Within MACE-MPA-0 (machine-learned potential), Fe1 O2 Pt1 (space group #166) is found to have an atomic volume of 12.2 Å3/atom.

Ni1 Ta8 (space group #139) was studied in GGA-PBEsol, where its atomic volume equals 16.9 Å3/atom.

In the lab, Cr3NAs (I4/mcm) shows a volume of 11.59 Å³/atom (diffraction). Within r²SCAN, tetragonal antiperovskite Cr3NAs (remark: doubtful) is found to have an atomic volume of 11.4 Å3/atom.

Within SG4, S1 Te1 Zn2 (space group #122) is found to have an atomic volume of 23.2 Å3/atom.

HfZrSn (space group P-62m) was studied in GGA-PBEsol, where its atomic volume equals 22.0 Å3/atom.

Within BEEF-vdW, Br2 Cl2 Hf1 (space group #13) is found to have an atomic volume of 33.6 Å3/atom.

In1 Pd6 Pt2 (space group #71) was studied in SevenNet-0 (machine-learned potential), where its atomic volume equals 16.1 Å3/atom.

As measured, Mg1 Te1 (P63mc) has a volume of 32.42 Å³/atom (diffraction). Within r²SCAN+D3(BJ), Mg1 Te1 (space group #166) is found to have an atomic volume of 32.9 Å3/atom.